Computed values

compound & space group & theory & remark & volume [Å³ per atom] & experiment \\
\hline
orthorhombic Sc$_5$Bi$_3$O$_4$S$_8$ & Imm2 & r2SCAN+D3(BJ) & - & 18.8 & - \\
ReRa₂AgS₄O₂ & I4/mmm, no. 139 & PBEsol & - & 21.4 & - \\
rhombohedral AgRu & R$\bar{3}$m & CHGNet 0.3.0 (machine-learned potential) & - & 16.1 & - \\
monoclinic Mn$_2$Ni$_3$ & C2/m & MEAM (force field) & - & 11.5 & - \\
hexagonal CsNiI$_3$ & P6$_3$/mmc & PET-OMat-S+D3(BJ) (machine-learned potential) & not the ground state & 36.1 & volume 36.41 Å³/atom (100 K, diffraction) \\
monoclinic Ba$_6$NO$_3$F$_2$ & C2/m & PBEsol & - & 21.1 & - \\
SrMnNiGe2 & I-4m2 & PBEsol & - & 17.8 & - \\
trigonal CuPd$_6$AuSn$_4$ & P$\bar{3}$m1 & r2SCAN & - & 16.9 & - \\
SrH4N2 & I41/amd & HSE06 & - & 11.9 & volume 11.58 Å³/atom (diffraction) \\
orthorhombic Li$_4$AgCu & Amm2 & PBEsol & - & 14.8 & - \\
cubic Pu$_4$SbP$_3$ & Pm$\bar{3}$m & PET-OMat-S (machine-learned potential) & - & 24.8 & - \\
tetragonal Rb$_4$IrO$_4$ & I4/m & MACE-MPA-0 (machine-learned potential) & not the ground state & 22.0 & - \\